First-principles data

Task: estimate the GFN1-xTB (tight binding) result for rhombohedral bismuth(III) selenide (at 6 GPa).
Answer: average volume per atom 23.7 A^3/atom
Experimentally, Bi2Se3 (R-3m) at ambient pressure has a volume of 28.38 Å³/atom (diffraction).